Simulation summary

Crystal, Space group, System, Theory, Volume per atom [Å3/atom], experiment
BiSO, "I4/mmm, no. 139", -, DFT-PBEsol, 18.5, -
magnesium hafnium arsenide (MgHfAs2), "R-3m, no. 166", -, DFT-HSE06, 20.5, -
strontium zinc platinum oxide (SrZnPtO4), "P2/m, no. 10", -, DFT-PBEsol, 13.7, -
magnesium strontium antimonide (MgSr2Sb2), "P-3m1, no. 164", -, DFT (LDA), 32.6, -
ScFe, Pm-3m, -, DFT-PBEsol, 14.7, -
GaAlNP, "P3m1, no. 156", 3 GPa, MS-B86bl, 15.4, -
SrRhGa intermetallic, "P4/nmm, no. 129", -, DFT (LDA), 22.2, -
Nb3VO10, Pm, -, HSE06+D3(BJ), 13.2, -
ZrPt6Al intermetallic, "P4/mmm, no. 123", -, MACE-MPA-0 (machine-learned potential), 15.8, -
europium iron germanide (EuFeGe3), "I4mm, no. 107", -, N12, 17.6, -
Co5IrNi3 intermetallic, "P31m, no. 157", -, PET-OMat-S (machine-learned potential), 11.3, -
NbPt2 intermetallic, "Immm, no. 71", (001)-plane biaxial strain: +0.8%, r²SCAN+SOC, 15.9, unstrained NbPt2 (Immm): volume = 15.60 Å³/atom (diffraction)